Calculated properties

We ran DFT-PBEsol on tetragonal SnInCu2Pt2 (I4mm) and found that its formation energy from the elements is -0.31 eV/atom.

We ran HISS on rhombohedral AlTi2N (R3m) and found that its theoretical Eg is 0.00 eV. In experiments on AlTi2N (MAX phase, P63/mmc), the band gap is 0 eV (a metal, no gap).

We ran DFT (LDA) on ScRh3 (P63/mmc) and found that its mean atomic volume is 14.3 Å3/atom. Measurements on ScRh3 (Pm-3m) find a volume of 14.93 Å³/atom (diffraction).

When KAuS2 (P4/mbm) is calculated with SCAN, the mean atomic volume is 24.5 Å3/atom.

We ran DFT-PBEsol on tetragonal Co8Pd (I4/mmm) and found that its theoretical Eg is 0.00 eV.

We ran HISS on monoclinic Sn2CdI6 (C2/m) and found that its theoretical minimum vertical band gap is 2.764 eV.

When tetragonal AuLa5S8 (I-4) is calculated with DFT-r2SCAN, the harmonic mean of the directional hole effective masses is 0.968 m_0.

When tetragonal VGeP (P4/nmm) is calculated with DFT-PBEsol, the c33 is 395.4 GPa, the c44 is 86.88 GPa, the isotropic Poisson ratio (VRH) is 0.211, the aggregate compressional wave velocity VP is 7.137 km/s, the speed of sound (shear waves, polycrystal) is 4.317 km/s and the Debye temperature derived from elastic moduli is 591.3 K.

We ran DFT-HSE06 on BaZn2Si2 (P-3m1) (remark: doubtful: it includes the strain energy of another functional's geometry) and found that its formation energy from the elements is 0.00 eV/atom.

We ran MACE-MPA-0 (machine-learned potential) on monoclinic K2HOCl (P2_1/m) (ε_[001] = -1%, uniaxial) and found that its strain energy is 0.209 meV per atom and its σ (uniaxial, tension positive) is -0.298 GPa.

We ran DFT-r2SCAN on In2Ga2AlAs5 (Imm2) and found that its lowest ω_opt(Γ) (< 0 if imaginary) is 49.35 cm⁻¹, its mean κ_lat (T = 300 K) is 15.58 W/m·K and its orientation-averaged phonon thermal conductivity at 300 K for isotopically pure material is 15.66 W/m·K.

When Ca6SSe5 (C2/m) is calculated with DFT-r2SCAN, the static dielectric constant is 11.1.

When monoclinic TaGeSi (C2/m) is calculated with DFT-HSE06, the theoretical Eg is 0.00 eV. Experimentally, TaGeSi (phase not stated) has a band gap of 0 eV (metallic, no gap).

We ran DFT-PBEsol on orthorhombic Ga2BAs2Sb (Imm2) (remark: without LO-TO splitting) and found that its top zone-centre optical mode is 597 cm⁻¹.

When tetragonal Ga2CuAuTe4 (I-42m) is calculated with PET-OMAD-S+D3(BJ) (machine-learned potential) (remark: without LO-TO splitting), the top zone-centre optical mode is 222 cm⁻¹.

When orthorhombic SnHgAg2S2Se2 (Fmm2) (+2.4% biaxial (001) strain at constant perpendicular cell length) is calculated with DFT-r2SCAN, the strain energy is 9.892 meV per atom and the average in-plane stress (tensile positive) is 2.364 GPa.